r²SCAN run on antiperovskite Cr3GaN finished: lattice constant a = 3.794 Å; vs measured: a = 3.88 Å (powder)
r2SCAN+D3(BJ) run on rhombohedral Bi2Se3 [R-3m], Ge substituting for Bi, 1 in 14 finished: lattice constant a = 4.120 Å, lattice constant c = 29.21 Å, mean distance from the doped site to its 6 nearest neighbours = 2.868 Å, change in volume per atom = -1.734 %
rVV10 run on Hf2SnS5Se [Cm], sheet, 2 layers (remark: doubtful) finished: electron affinity = 5.8 eV
HSE06 run on monoclinic barium tellurate [P21/c], Se on the O site (site 3 of 4), sublattice concentration 1/32 finished: calculated widest gap near the Fermi level = 3.620 eV, calculated gap between filled and empty levels = 3.620 eV
HSE06 run on orthorhombic Mn3FeC4 [Pmm2] (remark: doubtful: the cell isn't fully relaxed) finished: net magnetic moment = 1.5 μB/atom
HISS run on monoclinic Nb2MoSe6 [C2/m] finished: calculated band gap = 0.0 eV
HSE06 run on RhNi3, film, in (100) orientation,, thickness ≈ 8 Å, indexed as {0001} in the underlying hexagonal cell finished: net magnetic moment = 1.0 μB/atom
PET-OMat-S (machine-learned potential) run on O'3-sodium nickel dioxide, (100) surface, 10.0 Å thick film finished: surface energy = 1.1 J/m2
r2SCAN+D3(BJ) run on tetragonal RbScO2 [I-42d] finished: mean electron effective mass = 0.46 m_e
r²SCAN run on hexagonal Sc4InBiN2 [P-6m2] finished: density of states within about 0.2 eV of the Fermi level = 0.484 states/eV per atom
PBEsol run on IrSb [P63/mmc], Pt substituting for Ir, 1 in 24 finished: substitution energy = -0.5 eV
PBEsol run on orthorhombic Ba2MgPd4In3 [C222], Sr on the Ba site, sublattice concentration 1/6 finished: substitution energy = 0.0 eV
HSE06 run on K2NaScF6, film, in (100) orientation,, thickness: approx. 12 Å finished: calculated band gap = 6.9 eV
LDA run on orthorhombic Na5InO4 [Pmmn], (010) surface, 3.8 Å thick film finished: ionization energy = 3.8 eV
r2SCAN+SOC run on CaSc2Pd2 [P4/mbm], neutral Pd interstitial, 30-atom cell finished: density of states within about 0.4 eV of the Fermi level = 0.734 states/eV per atom
r²SCAN run on monoclinic KTlS [P21/m], (100) surface, 11.1 Å thick film finished: surface energy = 0.2 J/m2
r2SCAN+D3(BJ) run on orthorhombic Cu2ZnSnO4 [Pmm2] finished: density of states within about 0.4 eV of the Fermi level = 0.146 states/eV per atom, spin polarisation near the Fermi level = -0.55 %, largest spin moment on one atom = 0.628 μB
PBEsol run on stannite-type copper cobalt tin selenide, Pb on the Cu site, sublattice concentration 1/8 finished: substitution energy = 0.7 eV
HSE06 run on orthorhombic K3NbO2S2 [Fmm2], (110) surface, 13.7 Å thick film finished: electron affinity = 2.0 eV
SevenNet-l3i5 (machine-learned potential) run on Pd3CuZn [Cmcm], neutral Zn vacancy, 30-atom cell, from the pure elements finished: formation energy = 2.3 eV
PET-OMat-S (machine-learned potential) run on hexagonal Sc3RuRh2Ga3 [P-62m], neutral Ga-on-Rh antisite, relative to the pure elements, supercell of 27 atoms finished: formation energy = 0.5 eV
SOGGA run on HfPtPb, film, in (110) orientation,, thickness ≈ 11 Å, Sn substituted for the outermost Pb finished: work function = 4.4 eV
r²SCAN run on PtZn2Al [P63/mmc] finished: lattice constant a = 4.221 Å, lattice constant c = 8.011 Å
optB88-vdW run on tetragonal ZrIrRhIn [I-4m2], Cu on the Ir site, sublattice concentration 1/8 finished: density of states within about 0.4 eV of the Fermi level = 0.410 states/eV per atom